At the PBEsol level, tetragonal ZnAuPd (I4mm) (ε<sub>biax</sub> = +1.5% in the (001) plane) shows a volume of 14.9 Å³ per atom.
At the optB88-vdW level, hexagonal GaPtHf (P6<sub>3</sub>/mmc) shows a bulk modulus of 160 GPa.
At the LDA level, Zr2CN (Pmmn) shows an energy of formation of -1.61 eV per atom.
According to LDA, monoclinic Al<sub>3</sub>Ni (C2/m) (remark: without LO-TO splitting) has a top optical phonon of 403 cm⁻¹.
According to PBEsol, trigonal RhLiNa<sub>2</sub>H<sub>6</sub> (P-3m1) (ε<sub>biax</sub> = +0.8% in the (0001) plane) has an energy relative to the unstrained cell of 0.231 meV/atom and a mean in-plane stress, positive in tension of 0.470 GPa.
According to r²SCAN, NiAs-type TiAs (P63/mmc) (at 2 GPa) has a density of states within about 0.2 eV of the Fermi level of 0.742 states/eV per atom, a mean Fermi velocity of 3.201 10⁵ m/s, a Drude plasma energy (mean over directions) of 3.533 eV, a Drude plasma energy (in the basal plane) of 3.019 eV, a Drude plasma energy (along c) of 4.383 eV and a resistivity times mean free path, ρλ (mean over directions) of 13.31 10⁻¹⁶ Ω m².
At the LDA level, L12 Ni<sub>3</sub>Ge (Pm-3m) (+1.6% [111] uniaxial strain) shows a volume of 10.8 Å³ per atom.
At the RPA@r2SCAN level, cubic Cr<sub>4</sub>NbZr (F-43m) shows an energy of formation of -0.08 eV per atom.
According to HSE06, rhombohedral TiIn<sub>2</sub>CaO<sub>6</sub> (R3) has a calculated smallest direct gap of 4.373 eV.
According to r²SCAN, Cd2HgS3 (P63mc) has a lowest optical phonon at the zone centre (negative if imaginary) of 18.99 cm⁻¹.
At the vdW-DF2 level, tetragonal Pd<sub>2</sub>Si (I4/mmm) shows an energy of formation of -0.22 eV per atom. When Pd2Si (P-62m) is measured, the formation enthalpy is -240 kJ/mol (298 K).
According to BEEF-vdW, ZrPdAg2 (I4/mmm) has a density of states within about 0.2 eV of the Fermi level of 0.779 states/eV per atom and a mean Fermi velocity of 2.969 10⁵ m/s.
According to PET-MAD-S 1.6 (machine-learned potential), MoSi2-type PdZr<sub>2</sub> (shear strain of +1.5% between the [110] and [001] directions) has an energy relative to the unstrained cell of 0.869 meV/atom and a shear stress of 0.837 GPa.
According to PBEsol, monoclinic In<sub>2</sub>MgSe<sub>2</sub>Te<sub>2</sub> (C2) (remark: doubtful) has a mean electronic relative permittivity of 8.250 and a long-wavelength refractive index (mean over directions) of 2.872.
According to r²SCAN, monoclinic HgSn<sub>2</sub>Pb<sub>2</sub>Te<sub>5</sub> (Cm) has a hole mass (harmonic mean over directions) of 0.183 m_e.
According to HSE06, Co5Al2In (I4/mmm) has a density of states within about 0.4 eV of the Fermi level of 0.331 states/eV per atom, a spin polarisation near the Fermi level of -39.73 % and a largest spin moment on one atom of 2.253 μB.
At the HISS level, monoclinic TlSbF<sub>4</sub> (C2) (ε<sub>biax</sub> = +2% in the (001) plane) shows a volume of 21.8 Å³ per atom. Experimentally, unstrained TlSbF4 (P21/c) has a volume of 18.04 Å³/atom (diffraction).
At the M11-L level, Sc2AlN3 (Immm) shows a calculated smallest direct gap of 2.204 eV.
According to LDA, cubic BiIrS (P2<sub>1</sub>3) has an energy of formation of -0.38 eV per atom.
At the HSE06+BSE level, Ba2ScTaO6 (P4/mmm) shows a refractive index at 589 nm with excitons of 2.295.
At the AK13 level, tetragonal Al<sub>2</sub>CS (P-4m2) shows a hole mass (harmonic mean over directions) of 0.610 m_e.
At the LDA level, tetragonal Ag<sub>2</sub>Ti (P4/nmm) (remark: without LO-TO splitting) shows a top optical phonon of 311 cm⁻¹.
At the r²SCAN level, xenotime YPO4 (I41/amd) shows an elastic constant C44 of 78.26 GPa, a Poisson's ratio (Hill average) of 0.306, a longitudinal speed of sound in a polycrystal of 7.501 km/s, a transverse speed of sound in a polycrystal of 3.966 km/s and an elastic Debye temperature of 577.6 K.
At the HISS level, orthorhombic MgGeZn<sub>3</sub>O<sub>5</sub> (Imm2) (in the unit cell of MgCdZn<sub>3</sub>O<sub>5</sub>) shows a calculated band gap of 1.35 eV.
According to EV93, RbNaCdTe2 (I-4m2) has a calculated band gap of 1.61 eV.
According to PBEsol, monoclinic Pd<sub>2</sub>ScAg<sub>2</sub> (C2/m) has a calculated band gap of 0.00 eV.
At the PBEsol level, monoclinic Cu<sub>2</sub>RbCs<sub>3</sub>P<sub>2</sub> (Pm) (ε<sub>biax</sub> = -3.6% in the (100) plane) shows a volume of 30.0 Å³ per atom.
At the LDA level, hexagonal Li<sub>6</sub>AsP (P-6m2) shows a calculated smallest direct gap of 2.021 eV.
According to GFN1-xTB (tight binding), cubic Cu<sub>7</sub>Ge (Fm-3m) has a lowest optical phonon at the zone centre (negative if imaginary) of 57.30 cm⁻¹.
At the PBEsol level, trigonal In<sub>2</sub>B<sub>6</sub>N<sub>5</sub>P<sub>3</sub> (P3m1) shows a volume of 10.3 Å³ per atom.
According to HISS, Zr3Sc3Ru2Rh4 (I4/mmm) has a volume of 16.9 Å³ per atom.
At the MN12-SX level, rhombohedral Ga<sub>4</sub>InP<sub>3</sub>As<sub>2</sub> (R3m) (+1.5% [11-20] uniaxial strain) shows a calculated band gap of 1.28 eV.